Calculated properties

HSE06+D3(BJ) predicts that a 2D sheet of NbSeTe (R3m, No. 160) (1 monolayer) (remark: doubtful) has a work function of 5.49 eV.
GGA-PBEsol gives neutral antisite Y on the Sn sublattice in YAl4Sn (F-43m, No. 216) (48-atom supercell, referenced to the pure elements) a defect formation energy of -2.10 eV.
HSE gives a (10-10)-oriented Ni5Al surface (P-62m, No. 189) (11.2 Å slab) a total magnetic moment per atom of 0.56 Bohr magnetons per atom.
r²SCAN gives a neutral Si-on-Ga antisite in Ca2Ir2GaSi (P4mm) (24-atom cell) a density of states within about 0.4 eV of the Fermi energy of 0.398 states/eV per atom.
r²SCAN predicts that neutral antisite Mn on the S sublattice in BaMnS2O8 (P321, No. 150) (supercell of 36 atoms) has an average outward breathing displacement of the defect's nearest neighbours of 0.192 Å and a maximum atomic displacement in the host lattice of 0.725 Å.
r²SCAN+D3(BJ) gives substitutional Sb on the Bi site in BiSF (Pnma, No. 62) (1/8 substitution) a calculated maximum bandgap in the neighbourhood of the Fermi energy of 2.122 eV and a calculated ε(lowest unoccupied) − ε(highest occupied) of 2.122 eV.
GGA-PBEsol gives BaCu2Al (R-3m) a cell parameter a of 4.276 Å, a unit cell dimension c of 16.86 Å, a ρ of 5.440 g cm⁻³, a ⟨dNN⟩ of 2.646 Å and a smallest interatomic separation of 2.488 Å.
HSE gives a (010)-oriented NiCu5 surface (Amm2, No. 38) (7.5 Å slab) (remark: doubtful: it includes the strain energy of another functional's geometry) a surface energy per unit area of 1.60 J/m^2.
PET-OMat-S (machine-learned potential) gives In8P5As2Sb (Amm2) a bulk modulus B of 51 GPa.
HSE gives Bi substituting for Se in BaYAgSSe2 (Cmcm) (1 in 12) (remark: doubtful) a calculated maximum bandgap in the neighbourhood of the Fermi energy of 0.922 eV.
HSE gives a (10-10)-oriented YCu3Ga2 surface (P63/mmc, No. 194) (3.5 Å slab) a density of states within about 0.2 eV of the Fermi energy of 0.347 states/eV per atom.
r²SCAN+D3(BJ)-ATM gives Sr2ZnNBi (P21/m, No. 11) a reciprocal of the direction-averaged inverse hole effective mass of 0.122 m0.
GGA-PBEsol predicts that a (100)-oriented NbRuNiAl surface (I-4m2, No. 119) (8.0 Å slab) has a density of states within about 0.2 eV of the Fermi energy of 0.854 states/eV per atom.
HSE gives a neutral Al-on-Nb antisite (5-fold site) in ScAlNb2O8 (Cm) (36-atom cell) (remark: doubtful: a hybrid seldom loses a moment, so this one has probably kept a false state from its start) a calculated maximum bandgap in the neighbourhood of the Fermi energy of 2.379 eV, a calculated ε(lowest unoccupied) − ε(highest occupied) of 2.379 eV, a total spin magnetic moment of the cell of 0.000 μ_B and a largest local magnetic moment (spin contribution) of 0.820 μ_B.
GGA-PBEsol gives a neutral Nb monovacancy in Hf2TaNbC4 (R-3m, No. 166) (supercell of 32 atoms) a density of states within about 0.4 eV of the Fermi energy of 0.272 states/eV per atom.
LDA predicts that the (110) surface of RhAuCu2 (P4/mmm) (7.8 Å film) has a density of states within about 0.2 eV of the Fermi energy of 1.207 states/eV per atom.
r²SCAN gives substitutional Pb on the In site (site 1 of 2) in BaIn2O4 (P21/m, No. 11) (1/8 substitution) a substitution energy of 2.55 eV.
MS1 gives neutral antisite Pd on the Mg sublattice in MgZrPdCu (F-43m, No. 216) (32-atom supercell, referenced to the pure elements) (remark: doubtful: it includes the strain energy of another functional's geometry) a defect formation energy of 0.16 eV.
r²SCAN gives a (110)-oriented Ag7Cu3 surface (P4/mmm, No. 123) (6.0 Å slab) (remark: doubtful) a density of states within about 0.2 eV of the Fermi energy of 0.246 states/eV per atom.
HISS gives the (010) surface of Cd3Zn2Te5 (Cm) (8.9 Å film) a calculated lowest direct band-gap energy E_dir of 2.656 eV. In experiments on Zn0.40Cd0.60Te (alloy, F-43m), the band gap is 1.84 eV (film, 4.5 K, exciton photoluminescence plus binding energy).
SevenNet-l3i5 (machine-learned potential) gives Al3GaGe4O14 (P1, No. 1) an enthalpy of formation of -2.13 eV/atom.
r²SCAN+D3(BJ) predicts that the (100) surface of Mg2ScZn (I4/mmm) (6.8 Å film) has a work function of 3.72 eV.
PET-OMAD-S (machine-learned potential) predicts that Hf3CP (Cmcm, No. 63) has an enthalpy of formation of -1.11 eV/atom.
PBEsol+DMFT predicts that D03 Mn3Si has a largest lasting magnetic moment of any d shell in the paramagnetic regime of 2.239 μ_B and a maximum equal-time d-shell moment of 2.710 μ_B.